1. Li2O (space group Fm-3m): r2SCAN computed band gap 5.8 eV; vs observed: band gap 8.0 eV
2. trigonal K2GeF6: HSE06 computed least direct gap 8.85 eV